Computed values

Formula & Space group & Case & Theory & Remark & Result & experiment \\
\hline
CoTi & Pm-3m & (110) surface, 12.5 Å film & GGA-PBEsol & doubtful & average nearest-neighbour interatomic distance 2.472 Å; film thickness t from the outermost nuclear positions 10.43 Å; shortest interatomic distance d$_{min}$ 2.350 Å & - \\
ScVSi4 & - & (110) film, about 8 Å thick (on the ordered crystal's own axes) & DFT-LDA & - & electron work function 4.1 eV & - \\
MgO & - & - & GGA-PBE & - & formation energy -2.7 eV/atom & formation enthalpy = -601.7 kJ/mol (298 K, Kubaschewski thermochemical tables) \\
orthorhombic Si$_{4}$VW & Cmmm, orthorhombic & (010)-oriented surface, 11.7 Å thin film & LDA (VWN) & doubtful: it includes the strain energy of another functional's geometry & surface energy γ 2.6 J/m² & - \\
trigonal AlGaInN$_{3}$ & P3m1, trigonal & neutral $\mathrm{H_{i}}$, pure-element reservoirs, 24-atom supercell & r2SCAN+rVV10 & doubtful: it includes the strain energy of another functional's geometry & ΔE$_{f}$ 2.1 eV & - \\
monoclinic MgO$_{3}$Zn$_{2}$ & Cm, monoclinic & $\mathrm{Cu_{Mg}}$ (site 2 of 2), on 1 of 6 sublattice sites & DFT-LDA & - & net spin magnetization integrated over the cell 0.999 Bohr magnetons; maximum spin magnetic moment on a single atom 0.558 Bohr magnetons & - \\
tetragonal N$_{2}$ScY & P4/mmm, tetragonal & (110)-oriented surface, 9.5 Å thin film & GGA-PBE & - & surface energy γ 0.9 J/m² & - \\
CsCNS & Pnma & (100) surface, 4.0 Å film & rev-vdW-DF2 & - & ionization potential 5.7 eV & - \\
Rb2AgBiBr6 & P4/mmm & - & PET-OMAD-S (machine-learned potential) & - & arithmetic mean of the Voigt and Reuss shear moduli 5.64 GPa; Young's modulus (Voigt–Reuss–Hill average) 15.56 GPa; elastic stiffness coefficient c$_{11}$ 54.16 GPa; elastic stiffness coefficient c$_{12}$ 12.32 GPa; elastic stiffness coefficient c$_{13}$ 9.96 GPa; elastic stiffness coefficient c$_{33}$ 29.56 GPa & - \\
TiHf2S6 & - & sheet & DFT-LDA & - & ionization potential 6.3 eV & - \\
CuAu-ordered AlAs$_{2}$Ga & P-4m2, tetragonal & - & PET-OMAD-S (machine-learned potential) & - & average volume per atom 23 Å^3/atom & - \\
WC-type NbN & P-6m2 & - & SevenNet-0 (machine-learned potential) & - & average volume per atom 11 Å^3/atom & volume = 10.44 Å³/atom (diffraction) \\
monoclinic GeN$_{4}$Si$_{2}$ & P2$_{1}$/m, monoclinic & neutral $\mathrm{V_{N}}$ (site 1 of 4), pure-element reservoirs, 28-atom supercell & RPBE & doubtful: it includes the strain energy of another functional's geometry & ΔE$_{f}$ 2.9 eV & - \\
tetragonal CuO$_{2}$Sn & P4mm, tetragonal & 2D slab, number of layers: 2 & DFT-LDA & - & cleavage energy E$_{cl}$ 0.5 J/m² & - \\
monoclinic Al$_{3}$Bi$_{2}$SbV$_{3}$ & C2, monoclinic & - & DFT-LDA & - & D(E) averaged from about 0.4 eV below to about 0.4 eV above E$_{F}$ 0.623 states/eV per atom; electron spin polarization in an energy window around E$_{F}$ 8.36 %; maximum spin magnetic moment on a single atom 0.496 Bohr magnetons; formation energy referenced to the P3112 phases of VAlBi and VAlSb 6.286 meV atom⁻¹ & - \\
hexagonal CdS & - & - & SevenNet-0 (machine-learned potential) & - & average volume per atom 26 Å^3/atom & volume = 25.12 Å³/atom (diffraction) \\
monoclinic NbPdS$_{6}$Ta & Cm, monoclinic & 2D slab, 1 layer thick & PET-OMat-S (machine-learned potential) & doubtful: it includes the strain energy of another functional's geometry & formation energy -0.8 eV/atom & - \\
WC-type NV & - & $\mathrm{C_{N}}$, 5.56% C doping & GGA-PBE & doubtful & D(E) averaged from about 0.4 eV below to about 0.4 eV above E$_{F}$ 0.271 states/eV per atom & - \\
1T-SSeSn & - & - & HSE06@PBE & - & calculated minimum direct band gap 1.990 eV & - \\
orthorhombic HfO$_{4}$W & Cmmm, orthorhombic & (010)-oriented surface, 10.5 Å thin film & RPBE & - & D(E) averaged from about 0.2 eV below to about 0.2 eV above E$_{F}$ 0.720 states/eV per atom & - \\
trigonal Cd$_{3}$Se$_{2}$Te & P3m1, trigonal & (11-20)-oriented surface, 6.7 Å thin film & HSE06@PBE & - & ionization potential 6.0 eV & - \\
3R-NbS2 & R3m & sheet, 1 layer & r²SCAN & doubtful: it includes the strain energy of another functional's geometry & formation energy -1.1 eV/atom & - \\
trigonal NTiW & P3m1, trigonal & (11-20)-oriented surface, 7.5 Å thin film & DFT-LDA & - & D(E) averaged from about 0.2 eV below to about 0.2 eV above E$_{F}$ 0.676 states/eV per atom & - \\
Au4Cu & R-3m & (10-11) surface, 7.6 Å film & GGA-PBEsol & doubtful: it includes the strain energy of another functional's geometry & surface energy γ 1.5 J/m² & Cu0.2Au0.8 (alloy): mean surface energy = 1.14 J/m² (1123 K) \\
zincblende HgTe & - & - & HSE & - & calculated E$_{gap}$ 0.0 eV & band gap = 0.0 eV (300 K) \\
M'-type O$_{4}$TaY & - & - & HSE & - & calculated E$_{gap}$ 5.6 eV & optical gap = 5.1 eV (at an unstated temperature, from absorption and luminescence, on a powder) \\
tetragonal Pb$_{3}$Se$_{2}$Te & I4/mmm, tetragonal & (110)-oriented surface, 12.5 Å thin film & GGA-PBE & doubtful: it includes the strain energy of another functional's geometry & surface energy γ 0.1 J/m² & - \\
2H-MoTe2 & P63/mmc & - & HSE06@PBE & - & calculated width of the largest electronic gap close to E$_{F}$ 1.115 eV; calculated electronic gap between occupied and empty levels 1.115 eV & band gap = 1.0 eV (2H) \\
MgCdZnHgTe4 & Aem2 & - & GGA-PBE & - & calculated E$_{gap}$ 0.6 eV & - \\
rhombohedral AlInO$_{3}$ & R3c, rhombohedral & neutral $\mathrm{V_{Al}}$, 40-atom simulation cell & r2SCAN+D3(BJ)-ATM & - & net spin magnetization integrated over the cell 3 Bohr magnetons; maximum spin magnetic moment on a single atom 0.496 Bohr magnetons & - \\
B11 AgZr & P4/nmm, tetragonal & - & GGA-PBEsol & - & D(E) averaged from about 0.2 eV below to about 0.2 eV above E$_{F}$ 0.556 states/eV per atom; average Fermi velocity 5.026 10⁵ m/s & - \\
N$_{2}$OSi$_{2}$ & - & film with its surfaces parallel to the (010) planes, ~8 Å thick, outermost N replaced by Sb & HSE06@PBE & - & calculated minimum direct band gap 2.183 eV & - \\